## Al1 Ga1 O3 (R-3, #148)
r2SCAN results
electronic dielectric permittivity εel (r2SCAN meta-GGA): 3.50

## Ge1 O8 W1 Y2 (I-4m2, #119)
r2SCAN results
computed band-gap energy: 3.16 eV

## two-layer pseudowollastonite (CaSiO3)
SCAN results
net magnetization: 0.00 Bohr magnetons per atom

## Na3 O1 Sb1 (Cmc2_1, #36)
r2SCAN+rVV10 results
net magnetization: 0.00 Bohr magnetons per atom

## half-Heusler TiIrSb (F-43m, #216)
r2SCAN results
computed band-gap energy: 1.07 eV
measured: optical gap = 2.4 eV (diffuse reflectance)

## Mg22 Sc1 Tb6 (R3m, #160)
r2SCAN results
average volume per atom: 25.0 Å³/atom

## Ti6Pd16Be7 (Fm-3m)
LDA results
bulk modulus B: 196 GPa

## Cl1 In1 O3 Sr2 (P4/nmm, #129)
r2SCAN+rVV10 results
ρ_calc: 5.15 g/cm3
E_coh per atom: 4.99 eV atom⁻¹

## Bi2 Ni3 Si1 (P6_3/mmc, #194), (0001) surface, slab: large
RPBE results
DFT-RPBE adsorption energy E_ads of H: 0.44 eV

## PbFCl-type ZrOS
r2SCAN+rVV10 results
E_form: -2.84 eV atom⁻¹

## ordered Mg0.25Zn0.75O (Pmc2_1, #26)
the study of doping limits (r2SCAN+rVV10, against HSE06's band edges) results
p-type pinning level E_pin − E_VBM: -0.05 eV
upper limit of the Fermi level under n-type doping, measured down from the CBM: -1.51 eV

## Hf1 O4 Sn1 (P2/c, #13)
r2SCAN results
bulk modulus B: 198 GPa